DFT results

| compound | symmetry | case | experimental value | theory | remark | result |
|---|---|---|---|---|---|---|
| PbSi5C2 | Amm2 | - | - | DFT-LDA | - | D(E) averaged from about 0.2 eV below to about 0.2 eV above EF 0.217 states/eV per atom |
| Mo2Al | #139 | - | - | TPSS | - | theoretical band-gap energy 0.00 eV |
| Rb2SnMg2Te4 | #12 | - | - | DFT (PBEsol) | - | cell volume per atom 35.1 Å^3/atom |
| HgCd5S2Te4 | #156 | - | - | PET-MAD-S 1.6 (machine-learned potential) | - | elastic tensor component C44 9.32 GPa; isotropic Poisson ratio (VRH) 0.368; polycrystalline longitudinal sound velocity 3.193 km s⁻¹; polycrystalline shear wave velocity 1.459 km s⁻¹; Debye temperature derived from elastic moduli 154.5 K |
| ScHfRuCo | F-43m | - | - | MACE-MPA-0 (machine-learned potential) | - | ΔHf -0.57 eV/atom |
| Ba4N2Se | #63 | - | - | PET-OMat-S (machine-learned potential) | - | lowest optical-branch frequency at the BZ center (negative for an imaginary mode) -74.80 cm⁻¹ |
| aluminium niobate (AlNbO4) | #216 | - | - | MACE-MPA-0 (machine-learned potential) | - | GH 17.29 GPa; Hill-averaged Young's modulus 48.44 GPa; elastic tensor component C11 96.10 GPa; elastic tensor component C12 73.63 GPa; elastic tensor component C44 23.09 GPa; isotropic Poisson ratio (VRH) 0.401 |
| cubic perovskite SrFeO3 | Pm-3m | - | - | SevenNet-0 (machine-learned potential) | - | lowest optical-branch frequency at the BZ center (negative for an imaginary mode) 117.2 cm⁻¹ |
| V6RuMo | #38 | - | - | MACE-MPA-0 (machine-learned potential) | - | GH 71.79 GPa; Hill-averaged Young's modulus 195.3 GPa; isotropic Poisson ratio (VRH) 0.361; polycrystalline longitudinal sound velocity 6.604 km s⁻¹; polycrystalline shear wave velocity 3.083 km s⁻¹; Debye temperature derived from elastic moduli 430.7 K |
| scandium monogermanide (ScGe) | #63 | +3% shear deformation between [001] and [100] | - | HISS | without LO-TO splitting | highest Γ-point phonon frequency 290 cm⁻¹ |
| C15 NaPt2 | - | - | - | hybrid DFT (HSE06) | doubtful | D(E) averaged from about 0.2 eV below to about 0.2 eV above EF 0.271 states/eV per atom |
| calcium hexafluorotitanate (CaTiF6) | #225 | - | - | DFT-LDA | - | ΔHf -3.83 eV/atom |
| Cd4ZnSe2Te3 | #44 | - | - | BEEF-vdW | - | ΔHf -0.51 eV/atom |
| Ge3C | #166 | - | - | DFT (r2SCAN) | - | cell volume per atom 17.3 Å^3/atom |
| Ca2AuP | #225 | - | - | DFT (r2SCAN) | - | lowest optical-branch frequency at the BZ center (negative for an imaginary mode) 83.94 cm⁻¹; lattice thermal conductivity at 300 K, averaged over x, y and z 1.762 W/(m K); mean κ_lat of the monoisotopic crystal at T = 300 K 1.770 W/(m K) |
| scheelite-type lead(II) tungstate | - | initial space group I41/a | formation enthalpy -1121 kJ/mol (298 K, Kubaschewski's thermochemical tables) | r2SCAN+rVV10 | doubtful: it includes the strain energy of another functional's geometry | ΔHf -2.11 eV/atom |
| Au2CuSn | R3m | -1.5% biaxial strain in the (10-10) plane | - | rev-vdW-DF2 | doubtful | ΔE vs. the undeformed cell 1.723 meV/atom |
| Zn3CdSSe2Te | #1 | uniaxially strained by -0.8% along [001] | - | DFT (r2SCAN) | - | ΔE vs. the undeformed cell 0.332 meV/atom; uniaxial stress (tension positive) -0.539 GPa |
| OsInOCl4 | #12 | - | - | DFT (r2SCAN) | - | D(E) averaged from about 0.2 eV below to about 0.2 eV above EF 0.308 states/eV per atom |
| BaZnO2 | P3121 | -1% uniaxial strain along [1-100] | - | PET-MAD-S 1.6 (machine-learned potential) | - | ΔE vs. the undeformed cell 0.381 meV/atom; uniaxial stress (tension positive) -0.737 GPa |
| copper germanium sulfide (Cu2GeS3) | #157 | - | - | PET-OMat-S (machine-learned potential) | - | lowest optical-branch frequency at the BZ center (negative for an imaginary mode) -70.51 cm⁻¹ |
| RbAlPH | #186 | - | - | B3LYP+SOC | - | bulk modulus 39 GPa |
| Ir2CuZn | P4mm | +0.75% uniaxial strain along [100] | - | DFT (r2SCAN) | - | cell volume per atom 13.4 Å^3/atom |
| Cs2Au2ZnHgTe4 | #21 | - | - | r2SCAN+D3(BJ)-ATM | - | directionally averaged hole effective mass (harmonic mean) 0.577 m_0; ω_max(Γ) of the simulation cell 193.8 cm⁻¹; E_mix (ref. CsAuHgTe2 and CsAuZnTe2, both Cmme) 4.086 meV/atom |
| NiAu2CuSn2 | #71 | uniaxially strained by +2.25% along [001] | - | DFT (r2SCAN) | - | cell volume per atom 17.7 Å^3/atom |
| wurtzite MgSe | P63mc | -1% biaxial strain in the (0001) plane | - | r2SCAN+D3(BJ)-ATM | - | low-frequency dielectric constant 6.6 |
| dihafnium sulfide (Hf2S) | #194 | +1.5% biaxial strain parallel to (0001) | - | rSCAN | - | D(E) averaged from about 0.2 eV below to about 0.2 eV above EF 0.364 states/eV per atom; ΔE vs. the undeformed cell 5.759 meV/atom; average in-plane stress (σxx + σyy)/2 (tensile > 0) 3.579 GPa |
| NiCuAg3 | Cm | - | - | hybrid DFT (HSE06) | - | D(E) averaged from about 0.2 eV below to about 0.2 eV above EF 0.297 states/eV per atom |
| LaLuS3 | #63 | - | - | DFT (r2SCAN) | - | theoretical density 5.761 g cm⁻³; average nearest-neighbour interatomic distance 2.692 Å; lattice parameter a 3.921 Å; b lattice parameter 12.63 Å; c-axis lattice parameter 9.545 Å; average Lu-site bond length (6 nearest neighbors) 2.670 Å |
| dicobalt carbide (Co2C) | #58 | - | - | DFT (r2SCAN) | - | D(E) averaged from about 0.2 eV below to about 0.2 eV above EF 0.890 states/eV per atom |
| ZnCdHg2SeTe3 | #25 | - | - | r2SCAN-L | - | cell volume per atom 32.5 Å^3/atom |
| Cd6SeS3Te2 | #5 | +2.4% shear deformation between [100] and [010] | - | DFT (PBEsol) | without LO-TO splitting | highest Γ-point phonon frequency 266 cm⁻¹ |